First-principles data

CaGeO3 perovskite (Pnma) by HSE06+D3 → V/N 10.1 Å^3/atom; vs experimental value: volume 10.32 Å³/atom (diffraction)
alpha-germanium monoselenide (No. 62) by BLYP (remark: it relaxed far from the starting structure) → V/N 54.3 Å^3/atom; vs experimental value: volume 22.57 Å³/atom (diffraction)
barium zinc oxysulfide (No. 63) by r2SCANh → V/N 19.5 Å^3/atom; vs experimental value: volume 19.47 Å³/atom (240 K, diffraction)
LuCo3B2 (P6/mmm) by BEEF-vdW → V/N 10.8 Å^3/atom; vs experimental value: volume 10.77 Å³/atom (diffraction)
orthorhombic calcium dichloride (No. 58) by PET-OMat (a learned potential that was trained on PBE), at its own relaxed structure and not DFT's → V/N 29.1 Å^3/atom; vs experimental value: volume 28.09 Å³/atom (diffraction)
lanthanum copper oxytelluride (No. 129) by vdW-DF3-opt2 → V/N 20.1 Å^3/atom
LiBa₄Ga₅Se₁₂ (No. 114) by BEEF-vdW → V/N 29.3 Å^3/atom; vs experimental value: volume 27.35 Å³/atom (93 K, diffraction)
K3GdF6 (P21/c) by rVV10 → V/N 18.9 Å^3/atom